{"formula": "SiO2", "sg": "P6422", "case": "-2.4% biaxial strain in the (0001) plane", "xc": "PBEsol", "atomic volume [Å³ per atom]": 13, "lab value": "unstrained SiO2 (P6222): volume = 13.23 Å³/atom (diffraction)"}